Calculated properties

- CdSnO3 [C2/m], neutral O vacancy (next to 1 Cd and 2 Sn), 30-atom cell: PBE0@PBE computed max. energy gap near E_F 2.356 eV, computed gap between the highest occupied and lowest unoccupied levels 2.356 eV [experiment: undoped CdSnO3 (Pnma): optical gap 3.0 eV (at an unstated temperature)]
- Cr2VAs2I2 [C2/m, #12]: DFT (PBEsol) average DOS within approximately ±0.2 eV of the Fermi level 0.402 states/eV per atom, spin polarization ratio near the Fermi energy 45.46 %, largest on-site spin moment 2.925 Bohr magnetons
- Al6C3N2 [R-3m, #166], V_C^{×} (4-fold site), supercell of 33 atoms: PBEsol+D3(BJ) (remark: doubtful) net spin magnetization integrated over the cell 0.001 Bohr magnetons
- TlBiS2 [R-3m], (11-20) surface, 4.2 Å film: DFT (PBE) surface formation energy 0.17 J/m^2
- GaAl4P5 [Cm]: PET-OMat-S (machine-learned potential) cell volume per atom 20.9 Å3/atom
- CoB [Pnma, #62]: BLYP (remark: doubtful) average DOS within approximately ±0.2 eV of the Fermi level 0.206 states/eV per atom
- HfC [I4/mmm], neutral Hf vacancy, under +1% of biaxial strain in the (001) plane, 32-atom cell: DFT (PBEsol) average DOS within approximately ±0.4 eV of the Fermi level 0.249 states/eV per atom
- HfTaPtSe6, As_Se (next to 1 Hf and 2 Ta) in a sheet, substitution level 1/18: DFT (LDA) (remark: doubtful) average DOS within approximately ±0.4 eV of the Fermi level 0.312 states/eV per atom
- NbGeSb [P4/nmm], (100) surface, 9.2 Å film: PW91 E_vac − E_F 4.38 eV
- cementite-type Pd3P: DFT (PBEsol) formation energy from the elements -0.53 eV atom⁻¹
- WMoB2 [I-4m2], (100) surface, 7.8 Å film: DFT (PBEsol) average DOS within approximately ±0.2 eV of the Fermi level 0.648 states/eV per atom
- Al6P4SbAs [Cm, #8]: PET-MAD-S 1.6 (machine-learned potential) shear modulus (VRH average) 41.87 GPa, modulus of elasticity (Hill average) 104.8 GPa, highest Γ-point phonon frequency of the simulation cell 429.2 cm⁻¹, enthalpy of mixing ΔH_mix from the Imm2 end members Al3P2As and Al3P2Sb 8.707 meV/atom
- Hf2SeS3 [Cm, #8]: DFT (LDA) (remark: doubtful: it includes the strain energy of another functional's geometry) enthalpy of mixing ΔH_mix from the P-3m1 end members HfS2 and HfSe2 1.264 meV/atom
- Al2PAs [R3m], Pb substituting for Al (next to 3 As and 1 P), under -1% of biaxial strain in the (0001) plane ({111} on the underlying cubic axes), 1 in 14: DFT (PBEsol) computed max. energy gap near E_F 0.899 eV, computed gap between the highest occupied and lowest unoccupied levels 0.000 eV
- Bi4Te3 [C2/m, #12]: PBE+D3(BJ) lattice constant a 7.702 angstrom, lattice constant b 4.442 angstrom, lattice constant c 14.11 angstrom, calculated density 8.531 g/cm3, ⟨d_NN⟩ 3.100 angstrom, mean interatomic distance between tellurium and its 3 nearest neighbouring atoms 3.136 angstrom [experiment: Bi4Te3 (pilsenite, R-3m): density 8.45 g/cm³]
- NaNbO2 [P63/mmc, #194], (11-20)-oriented surface, 6.0 Å thick film: DFT (PBE) computed E_gap 0.00 eV
- Mg5ZnO6 [C2/m, #12], N_O (next to 5 Mg and 1 Zn), substitution level 1/12: SevenNet-l3i5 (machine-learned potential) energy of substitution 5.18 eV
- Ge3Si3N8 [P-6], S substituting for N (next to 3 Ge), 1 in 16: DFT (PBEsol) lattice constant a 7.985 angstrom, lattice constant c 3.026 angstrom, ⟨d⟩ from the doped site to its 3 NNs 2.253 angstrom, ΔV/V (per-atom volumes) 4.997 %
- rock-salt ScN [Fm-3m], (110) surface, 6.4 Å film: DFT (PBE) E_vac − E_CBM 2.53 eV
- rutile-type WO2, (100)-oriented surface, 5.0 Å thick film: DFT (PBE) surface formation energy 1.68 J/m^2
- ZrSeS2 [Pm, #6], freestanding sheet, 2 layers thick: HSE06@PBE computed E_gap 1.68 eV
- WNbTe4, V_Te^{×} (next to 1 Nb and 2 W) in a sheet, supercell of 36 atoms: r2SCAN+D3(BJ) average DOS within approximately ±0.4 eV of the Fermi level 0.447 states/eV per atom
- MnSb2F12 [P-1, #2], freestanding sheet, 2 layers thick: r2SCAN+rVV10 magnetic moment 0.33 Bohr magnetons per atom
- cotunnite-type SnCl2 [Pnma], Sb substituting for Sn, 1 in 8: rev-vdW-DF2 lattice constant a 7.802 angstrom, lattice constant b 4.475 angstrom, lattice constant c 9.175 angstrom, ⟨d⟩ from the doped site to its 7 NNs 3.118 angstrom, ΔV/V (per-atom volumes) 3.067 %